{"formula": "A-La2O3", "case": "biaxial ε_∥ = -0.75%, (10-10) plane", "xc": "r2SCAN+D4", "volume [Å³/atom]": 16.1, "measured": "unstrained La2O3 (Ia-3): volume 18.62 Å³/atom (diffraction)"}